1. NiAs-type PtSb: DFT-PBE minimum optical phonon frequency ω$_{min}$ at the Γ point (imaginary modes negative) 50.05 cm^-1
2. rhombohedral ZnO (#166), on the lattice of NiO: DFT-PBE computed band gap E$_{g}$ 1.17 eV [expt.: unstrained ZnO (P63mc): band gap = 3.37 eV (powder, 10 K, photoluminescence)]
3. rhombohedral In$_{2}$Ga$_{3}$As$_{5}$ (#160), -1% biaxial strain in the (0001) plane: DFT-PBE mean atomic volume 25.7 A^3/atom
4. ZrSe2, sheet: HSEsol ionization energy 6.05 eV
5. rhombohedral Hg$_{5}$S$_{3}$Se$_{2}$ (#160): r²SCAN+SOC (remark: doubtful: it includes the strain energy of another functional's geometry) E$_{f}$ -0.22 eV per atom
6. tetragonal YScAlN$_{3}$ (#107): MACE-MPA-0 (machine-learned potential) (remark: without LO-TO splitting) top zone-centre optical mode 686 cm^-1
7. rhombohedral ScYAg$_{6}$ (#166): SevenNet-l3i5 (machine-learned potential) mean atomic volume 20.0 A^3/atom
8. Ag2NiInF7 (Imma): PBE+U lattice parameter a 7.592 Å, b-axis lattice constant 10.79 Å, c lattice constant 7.974 Å [expt.: a = 7.499, b = 10.622, c = 7.822 Å (powder, on the paper's own axes)]
9. rhombohedral MgGeO$_{3}$ (#148), on the lattice of MgTiO3: PET-OMat-S (machine-learned potential) bulk elastic modulus 132 GPa [expt.: unstrained MgGeO3 (ilmenite, R-3): bulk modulus = 195 GPa]
10. cubic LuIn$_{3}$ (#221): DFT-PBE (remark: doubtful) average electron speed at the Fermi level 7.240 10⁵ m/s
11. HfZrO4 (P-4m2): AM05 mean atomic volume 11.0 A^3/atom
12. monoclinic HfTi$_{3}$VN$_{5}$ (#8), -1% biaxial strain in the (100) plane: MACE-MPA-0 (machine-learned potential) strain energy per atom 2.883 meV atom⁻¹, mean biaxial stress (tension positive) -4.746 GPa